Calculated properties

With LDA, we obtain for cubic InCu4Pd (space group No. 216) (remark: doubtful: it includes the strain energy of another functional's geometry) a ΔH_f of -0.08 eV per atom.

Calculations on triclinic CH8N4O4S (space group No. 2) with LDA yield a calculated energy gap of 5.25 eV.

Calculations on tetragonal Cu9Mn2Sb (space group No. 123) (in the Mn2Ni9Sb lattice) with r2SCAN yield a magnetic moment per atom of 0.69 μB per atom.

Calculations on I (space group I4/mmm) (at 6 GPa) with r2SCAN yield a calculated energy gap of 0.00 eV. When I (phase not stated) at ambient pressure is measured, the band gap is 1.3 eV (approximate).

Calculations on cubic Au7LaO12 (space group No. 204) with MACE-MPA-0 (machine-learned potential) yield a lowest zone-center optical phonon frequency (negative if imaginary) of -133.8 cm^-1.

Calculations on triclinic C4H8N2O2Te (space group No. 2) with r²SCAN+D3(BJ) yield a direction-averaged hole mass m_h (harmonic mean) of 2.209 mₑ.

With PBEsol, we obtain for orthorhombic Au3AsS4 (space group No. 31) (remark: doubtful: the gap is so narrow that the bands may be inverted) an effective mass of electrons of 0.60 mₑ.

Calculations on C7H16F3NO3S (space group P-1) (at 1 GPa) with r²SCAN+rVV10 (remark: doubtful: the cell isn't fully relaxed) yield an average volume per atom of 8.6 Å3/atom. In experiments on C7H16F3NO3S (P-1) at ambient pressure, the volume is 10.01 Å³/atom (173 K, diffraction).

With optB86b-vdW, we obtain for Ti2Nb2Ge3 (space group R-3m) a D(E) averaged from about 0.2 eV below to about 0.2 eV above E_F of 0.415 states/eV per atom.

Calculations on rhombohedral ordered AlAs0.75Sb0.25 (space group No. 160) with r²SCAN+rVV10 (remark: doubtful: it includes the strain energy of another functional's geometry) yield a ΔH_f of -0.48 eV per atom.

Calculations on TiVO4 (space group Pmc21) with SevenNet-0 (machine-learned potential) yield a lowest zone-center optical phonon frequency (negative if imaginary) of 27.30 cm^-1.

With r²SCAN+rVV10, we obtain for ScGe2SbTe5 (space group P3m1) (at 1 GPa) a volume strain ε_V of -2.191 %.